GaTa3O9 (space group No. 15) by hybrid DFT (HSE06) -> theoretical E_g (direct) 5.56 eV, ρ 5.82 g cm⁻³, energy relative to the most stable decomposition products 183 meV atom⁻¹
bixbyite indium oxide (space group No. 206), interstitial H (H_{i}) by DFT (r2SCAN) -> volume change on inserting one H atom 8.7 Å3, total magnetic moment of the cell with one extra H atom relative to the pristine cell 0.00 Bohr magnetons
Fe3ZrO8 (space group No. 71) by DFT (r2SCAN) -> theoretical E_g (direct) 0.45 eV, theoretical band-gap energy (incl. SOC) 0.41 eV
MnV2O5 (space group No. 63) by r2SCAN+rVV10 -> average volume per atom 12.9 Å³/atom
Zr4CuAl (space group No. 97) by DFT (r2SCAN) (remark: −3.11 eV on another face) -> fluorine adsorption energy calculated with the r²SCAN functional -2.863 eV
Hf2SiSe2 (space group No. 166) by r2SCAN+rVV10 -> average volume per atom 22.4 Å³/atom
Gd2ZrO5 (space group No. 63) by hybrid DFT (HSE06) -> ion-clamped dielectric constant 3.56, lowest optical phonon frequency at Γ 83 cm-1, top of the phonon spectrum at Γ with the LO–TO correction applied 758 cm-1
Ba3GeO5 (space group I4/mcm), (101) surface by DFT (r2SCAN) -> surface energy σ 0.74 J m-2
MgAgSb (magnesium silver antimonide) (space group No. 216), (110) surface by DFT (r2SCAN) -> surface energy σ 0.68 J m-2
CuAlTe2 (copper aluminum ditelluride) (space group No. 122) by derived from HSE06, and from the study of doping limits (r2SCAN, against HSE06's band edges) -> doping-limit window width 1.21 eV
ordered ThMg1.5Cd0.5 (space group No. 194), (11-20) surface by r2SCAN+rVV10 -> surface energy σ 1.21 J m-2
ordered AgGaTe1.5Se0.5 (space group No. 5), (001) surface by r2SCAN+rVV10 -> surface energy σ 0.45 J m-2
La2Ti2SiO9 (space group No. 12) by DFT (r2SCAN) -> average volume per atom 12.5 Å³/atom [expt.: volume = 12.42 Å³/atom (diffraction)]
1T-TiS2 (space group P-3m1) by r2SCAN+rVV10 -> sliding barrier ΔE_slide 3.26 meV Å⁻², sliding energy barrier (higher value if there are two interlayer gaps) 3.26 meV Å⁻²
K2LiAlP2 (space group Ibam) by r2SCAN+rVV10 -> donor level depth E_C − E_D (hydrogenic model) 106.6 meV, donor Bohr radius 7.4 Å, static permittivity ε_s in the screened Coulomb potential of a point charge 9.4
Heusler ScPd2Al (space group No. 225) by DFT (r2SCAN) -> modulus of rigidity (G) 44 GPa, E 119 GPa
Tl2TiO3 (space group No. 62) by r2SCAN+rVV10 -> average volume per atom 18.6 Å³/atom
TiNF (titanium nitride fluoride) (space group No. 59) by the study of doping limits (r2SCAN+rVV10, against HSE06's band edges) -> n-type doping limit below the CBM -0.08 eV, E_F − E_V at the p-type doping limit 0.89 eV
SrLuCuS3 (space group No. 63) by DFT (r2SCAN) -> electron effective mass for density of states calculations 0.64 m_0, DOS effective mass m_d* for holes 1.15 m_0, closest approach in energy of the next band to the lowest conduction band in the vicinity of the CBM 0.50 eV, smallest principal value of the conduction-band effective mass tensor 0.35 m_0, m*_e along the heaviest axis 0.96 m_0, abs(E_c↑ − E_c↓) 0.00 eV
ordered Mg0.5Hg0.5Te (space group No. 160), interstitial Cu (Cu_{i}) by the study of a defect (r2SCAN+rVV10, against HSE06's band edges) -> ΔE_f of the defect at midgap under optimal growth conditions for its formation 0.60 eV, interstitial formation energy at mid-gap (elemental reference) 0.60 eV
MnPt5 (space group No. 65) by DFT (r2SCAN) -> lowest E_f (antisite pair) 0.67 eV
Sc3ZrN3 (space group No. 217), (100) surface by DFT (r2SCAN) -> surface energy σ 1.41 J m-2
Sc2Zn3Ga3 (space group No. 47), interstitial N (N_{i}) by DFT (r2SCAN) -> binding energy E_b of one inserted N atom 0.65 eV, volume change on inserting one N atom 7.4 Å3, total magnetic moment of the cell with one extra N atom relative to the pristine cell 0.00 Bohr magnetons
YHf2N3 (space group No. 12), slab: large by RPBE -> RPBE adsorption energy of H -0.461 eV